Na3SbFe2O6 (space group C2/m) by PBE+U -> magnetic moment per atom 0.0 μ_B/atom
face-centered cubic Ru by EAM (force field) -> Debye temperature from elastic constants 573.6 K; vs experiment: Ru (P63/mmc): Debye temperature = 600 K (0 K)
AlF3 (space group R-3c), on the lattice of CrF3 by WC -> conduction-band effective mass 0.54 m0
ordered W0.5Mo0.5S1.25Se0.75, two-dimensional (2D) nanosheet, uniaxial strain ε_yy = +1.2%, y in-plane and ⊥ shortest lattice vector by PBEsol -> conduction-band effective mass 0.42 m0
AuCrTe2 (space group P-3m1, trigonal), +1% equibiaxial strain in (11-20) by PBE -> computed energy band gap 0.0 eV
ordered MgS0.5Te0.375Se0.125 (space group P3m1, trigonal) by PET-OMat-S (machine-learned potential) (remark: without LO-TO splitting) -> ω_max(Γ) 331 cm^-1
1T-HfS2, +2% uniaxial strain parallel to [1-100] by PBE+D3(BJ) -> atomic volume 22 Å³ per atom
SnMoO4F2 (space group Pmmm, orthorhombic) by RPBE -> electronic DOS in a window of about ±0.2 eV centered on the Fermi energy 0.230 states/eV per atom
HfNiSi4 (space group P2/c), at 12 GPa by PET-MAD-S 1.6 (machine-learned potential) -> atomic volume 13 Å³ per atom
L1₀-ordered AuAg by EAM (force field) -> atomic volume 17 Å³ per atom
c-ZrO2 by PBEsol -> lowest optical-branch frequency at the BZ center (negative for an imaginary mode) 247.4 cm^-1, ε_∞ (isotropic average) 5.848, n_avg (long-wavelength limit, mean over directions) 2.418, Δn (n_e − n_o) 0.000; vs experiment: electronic permittivity = 4.8 (cubic), refractive index = 2.18 (cubic, single crystal, at 589 nm, synthetic gem cubic zirconia); ZrO2 (baddeleyite, P21/c): size of the birefringence = 0.07 (greatest minus least index)
Ga7N6As (space group R3m, rhombohedral) by PET-OMAD-S (machine-learned potential) -> elastic stiffness constant C44 48.35 GPa, isotropic Poisson ratio (VRH) 0.324, longitudinal sound speed in the polycrystalline material 6.091 km s⁻¹, isotropic aggregate V_S 3.111 km s⁻¹, Debye temperature from elastic constants 445.7 K
Cu3TaAs2I2 (space group Cmm2, orthorhombic), -0.75% equibiaxial strain in (010) by PW91 (remark: doubtful) -> conduction-band effective mass 1.36 m0
MnTe (space group P63/mmc, hexagonal), pressure: 2 GPa by PBEsol -> mean Fermi speed 3.132 10⁵ m/s, maximum site-projected spin moment 3.560 μB; vs experiment: MnTe (NiAs type, P63/mmc) at ambient pressure: ordered moment = 5 μB (for Mn)
zinc-blende AlSb, using the GaSb cell parameters by LDA (remark: without LO-TO splitting) -> ω_max(Γ) 329 cm^-1; vs experiment: unstrained AlSb (F-43m): highest zone-centre phonon = 319 cm⁻¹ (infrared reststrahlen reflectivity)
spinel CdRh2O4 by HSE06 -> computed energy band gap 2.8 eV
CdSnSb2 (space group R3m, rhombohedral) by PBE -> atomic volume 37 Å³ per atom
ordered GeHf0.5Zr0.5O3 (space group P4/mmm, tetragonal) by AM05 (remark: doubtful) -> conduction-band effective mass 0.28 m0
sphalerite (ZnS), shear strain of +3.6% between the [001] and [110] directions by HSE06@PBE -> computed energy band gap 3.3 eV; vs experiment: unstrained ZnS (β, F-43m): band gap = 3.66 eV
TaMoW2 (space group F-43m) by PBEsol -> bulk modulus B_0 287 GPa
Ti4IrNi3 (space group P4/mmm, tetragonal) by SCAN -> electronic DOS in a window of about ±0.2 eV centered on the Fermi energy 1.141 states/eV per atom
MoMnZnAl9 (space group P-6m2, hexagonal) by PBE -> atomic volume 16 Å³ per atom
C15 LaMg2 by PBE -> electronic DOS in a window of about ±0.2 eV centered on the Fermi energy 0.957 states/eV per atom
Ag3Zn3Sn2 (space group Pmm2, orthorhombic) by PBE -> atomic volume 19 Å³ per atom